Computed values

According to rVV10, Ga₃Tl₃SeS₂Te₃ [P1] has a volume of 30.2 Å^3/atom. At the r2SCAN meta-GGA level, Al₂AuY [Cmcm] shows a volume of 19.3 Å^3/atom. At the HISS level, TlRuIrSc₃ [I4/mmm] shows a volume of 18.4 Å^3/atom. At the r2SCAN meta-GGA level, InTi₃ [Pm-3m] shows a volume of 17.9 Å^3/atom. At the r2SCAN meta-GGA level, PbHgSe₂ [P-4m2] shows a volume of 34.5 Å^3/atom. According to MACE-MPA-0 (machine-learned potential), MgAs₂ [P2₁/m] has a volume of 20.9 Å^3/atom. According to DFT-LDA, face-centered cubic gold (-3% biaxial strain in the (111) plane) has a volume of 16.3 Å^3/atom. As measured, unstrained Au (Fm-3m) has a volume of 16.88 Å³/atom (293 K, diffraction). According to DFT (PBEsol), In₃PAs₂ [I-4m2] has a volume of 27.2 Å^3/atom. According to PET-OMAD-S (machine-learned potential), CaAl₂Si₂O₈ (CAS2) [P-3] has a volume of 12.9 Å^3/atom. When CaAl2Si2O8 (P-1) is measured, the volume is 12.86 Å³/atom (diffraction). At the r²SCAN+rVV10 level, Ni3Sb [I4/mmm] shows a volume of 12.4 Å^3/atom. Experiment gives Ni3Sb (Pmmn) a volume of 13.02 Å³/atom (diffraction). According to DFT (PBEsol), MgZnSSe [R3m] (at 1.5 GPa) has a volume of 22.0 Å^3/atom. At the r²SCAN+D4 level, Cu6ZnAl [P-6m2] shows a volume of 11.8 Å^3/atom. According to r²SCAN+SOC, CuGePSe [R3m] has a volume of 20.3 Å^3/atom. At the r2SCAN meta-GGA level, Ni2Pt2Al [C2/m] shows a volume of 13.0 Å^3/atom. According to N12, tetragonal yttrium dicarbide (+1% uniaxial strain along [110]) has a volume of 13.5 Å^3/atom. In the lab, unstrained YC2 (I4/mmm) shows a volume of 13.95 Å³/atom (diffraction). At the r²SCAN+rVV10 level, MnHf₂ [I4/mmm] shows a volume of 17.6 Å^3/atom. At the DFT (PBEsol) level, SrLiAs [P6₃/mmc] shows a volume of 23.1 Å^3/atom. Experimentally, SrLiAs (Pnma) has a volume of 23.13 Å³/atom (295 K, diffraction). According to PET-OMAD-S (machine-learned potential), TiRuAl2 [P-6m2] has a volume of 14.9 Å^3/atom. According to PET-MAD-S 1.6 (machine-learned potential), WVP₂ [Pmc2₁] has a volume of 13.9 Å^3/atom. At the PET-OMat-S (machine-learned potential) level, Ca4TaNbAs6 [C2] shows a volume of 28.6 Å^3/atom. According to r²SCAN+rVV10, Li₈Po₃Te [Pm-3m] has a volume of 24.1 Å^3/atom. At the DFT (PBEsol) level, Pt₅Ta [Cmmm] shows a volume of 15.3 Å^3/atom. At the rVV10 level, InRh₄NbMg₂ [P4/mmm] shows a volume of 16.2 Å^3/atom. According to HSE06 hybrid DFT, Al₃Mn₅ [Im-3m] has a volume of 15.7 Å^3/atom.